Crystal & Symmetry & Functional & Result & experiment \\
\hline
NiAgCu2 & No. 119 & PBEsol & elastic stiffness c13 148.2 GPa; elastic stiffness c33 203.5 GPa; elastic stiffness c44 80.09 GPa; directionally averaged bare plasma frequency 6.130 eV; free-carrier plasma energy in the ab plane 6.050 eV; Drude plasma frequency for light polarized along c 6.288 eV & - \\
GaAl4Sb3As2 & No. 160 & HSE06 & E_form -0.35 eV per atom & - \\
SrCaSbI & R3m & LMBJ & effective mass of electrons 0.49 m₀ & - \\
zinc-blende CdTe & F-43m & LDA & average volume per atom 33.1 Å3/atom & volume 34.01 Å³/atom (diffraction) \\